{"formula": "NaSnAs", "sg": "P63mc", "xc": "LDA", "formation energy from the elements [eV per atom]": -0.32}
{"formula": "ordered In0.5Al0.5Sb", "sg": "P-4m2, tetragonal", "case": "in the GaAlSb2 lattice", "xc": "LDA", "electron effective mass m* [m₀]": 0.27}
{"formula": "half-Heusler YNiSb", "case": "under 1.5 GPa pressure", "xc": "B3LYP", "computed energy band gap [eV]": 0.96}
{"formula": "Mo", "case": "[001], [110] shear strain component = +3%", "experimental value": "Mo (Im-3m): product of resistivity and mean free path 6.2 10⁻¹⁶ Ω m² (film, 295 K, by Fuchs' model, Fuchs-Sondheimer fit of resistivity against thickness); unstrained Mo (Im-3m): plasma energy 7.2 eV (295 K, Drude fit)", "xc": "PBEsol", "DOS within ~0.2 eV of E_F [states/eV per atom]": 0.621, "mean magnitude of the group velocity on the Fermi surface [10⁵ m/s]": 7.978, "ħω_p (directional average) [eV]": 8.806, "direction-averaged ρλ [10⁻¹⁶ Ω m²]": 5.895, "shearing stress (τ) [GPa]": 3.454}
{"formula": "AlPO4", "sg": "I-4, tetragonal", "experimental value": "AlPO4 (phase not stated): optical gap 8.1 eV", "xc": "HSE06@PBE", "computed energy band gap [eV]": 7.56}
{"formula": "W2RhAl5", "sg": "P4/mmm, tetragonal", "xc": "r2SCAN", "formation energy from the elements [eV per atom]": -0.14}
{"formula": "NbP", "sg": "I41md, tetragonal", "experimental value": "C44 109 GPa (tetragonal non-centrosymmetric, single crystal, 77 K, ultrasound pulse-echo)", "xc": "PBEsol", "elastic modulus C44 [GPa]": 111.7, "Hill-averaged Poisson ratio": 0.261, "longitudinal wave speed c_L in a polycrystal [km/s]": 7.343, "S-wave velocity of the polycrystalline material [km/s]": 4.176, "Debye temperature derived from elastic moduli [K]": 553.8}
{"formula": "rock salt ZrN", "sg": "Fm-3m, cubic", "experimental value": "formation enthalpy -368.4 kJ/mol (298 K)", "xc": "MACE-MPA-0 (machine-learned potential)", "formation energy from the elements [eV per atom]": -1.74}